Computed values

Calculations on orthorhombic ordered MgS0.25Se0.5Te0.25 (Ama2) with PET-OMat-S (machine-learned potential) yield a Voigt–Reuss–Hill shear modulus of 14.60 GPa, a Young's modulus E in the Hill approximation of 39.44 GPa, a max. Γ phonon freq. (computed cell) of 317.1 1/cm, an energy per atom referenced to the I-42m atomic arrangement of 12.63 meV atom⁻¹, a Poisson's ratio (Hill) of 0.351 and a polycrystalline longitudinal elastic wave velocity vl of 4.516 km s⁻¹.

With PET-OMAD-S+D3(BJ) (machine-learned potential), we obtain for tetragonal silver indium ditelluride (AgInTe2) (I-42d) a Voigt–Reuss–Hill shear modulus of 14.68 GPa, a Young's modulus E in the Hill approximation of 40.08 GPa, an elastic stiffness constant C11 of 61.60 GPa, an elastic stiffness constant C12 of 44.21 GPa, an elastic stiffness constant C13 of 43.30 GPa and an elastic stiffness constant C33 of 59.82 GPa.

With r²SCAN, we obtain for tetragonal K2ZrBr5Cl (I4mm) an average volume per atom of 32.7 Å3/atom.

With HSE06+D3, we obtain for hexagonal krypton (Kr) (P63/mmc) (+2% uniaxial strain along [1-100], other dimensions held) a calculated energy band gap of 8.63 eV. In the lab, unstrained Kr (solid, Fm-3m) shows a band gap of 11.6 eV (single crystal).

With rVV10, we obtain for urea (CH4N2O) (P-421m) (at 4 GPa) a hole effective mass mh* harmonically averaged over directions of 4.249 m_0.

Calculations on hexagonal Cd-Cu-In compound CdCu6In (P-6m2) with r²SCAN yield a D_calc of 9.202 g/cm3, a ⟨dNN⟩ of 2.590 Å, a cell parameter a of 5.411 Å, a cell parameter along the c axis of 4.330 Å and a ⟨dNN⟩ (Cd site, 12-fold coordination) of 2.715 Å.

With HSE, we obtain for monoclinic LiBi4Nb3O14 (lithium bismuth niobium oxide) (C2/c) (+4.5% shear strain between [001] and [010]) a calculated energy band gap of 4.08 eV. When unstrained LiBi4Nb3O14 (C2/c) is measured, the band gap is 3.0 eV (UV-visible spectra).

Calculations on cubic dinickel orthosilicate (Ni2SiO4) (Fd-3m) (-1.5% uniaxial strain along [111]) with r²SCAN yield a magnetic moment of 0.57 Bohr magnetons per atom.

With EV93, we obtain for Pb2Zn2SeTe3 (P-4m2) an onset of the high-absorption region (α ≥ 10/μm) of 1.738 eV, a reflectance (589 nm) of 36.69 %, a refractive index at a wavelength of 589 nm of 3.855, an imaginary part of the refractive index at 589 nm of 0.886, a refractive index at a wavelength of 193 nm of 1.437 and an imaginary part of the refractive index at 193 nm of 1.743.

Calculations on cubic Rh-Ga compound RhGa2 (Fm-3m) with r²SCAN (remark: doubtful) yield a shear sound speed (polycrystalline) of 1.687 km s⁻¹ and an elastic Debye temperature θD of 223.1 K.

Calculations on cubic Si3As4 (P-43m) with r²SCAN yield a B0 of 66 GPa.

Calculations on orthorhombic Ti-Ga compound Ti5Ga (Cmmm) with HISS yield a near-Fermi-level density of states (DOS, window half-width ≈ 0.2 eV) of 0.844 states/eV per atom, a Voigt–Reuss–Hill shear modulus of 63.85 GPa, a Young's modulus E in the Hill approximation of 164.8 GPa, a Poisson's ratio (Hill) of 0.291, a polycrystalline longitudinal elastic wave velocity vl of 6.457 km s⁻¹ and a shear sound speed (polycrystalline) of 3.508 km s⁻¹.

Calculations on CoAu3Ta4 (P-3m1) with GGA-PBEsol yield a near-Fermi-level density of states (DOS, window half-width ≈ 0.2 eV) of 0.717 states/eV per atom.

With GGA-PBEsol, we obtain for tetragonal BaFeMnP2 (barium iron manganese phosphide) (I-4m2) a magnetic moment of 0.22 Bohr magnetons per atom.

Calculations on rhombohedral ordered Rb1.5KLi0.5Bi (R-3m) with PET-OMat-S+D3(BJ) (machine-learned potential) yield a heat of formation of -0.38 eV atom⁻¹.

Calculations on triclinic Cu4P3S4 (P-1) (-2.4% biaxial strain in the (001) plane) with r²SCAN yield an E_strained − E_unstrained of 6.727 meV atom⁻¹ and a mean in-plane stress (negative in compression) of -2.451 GPa.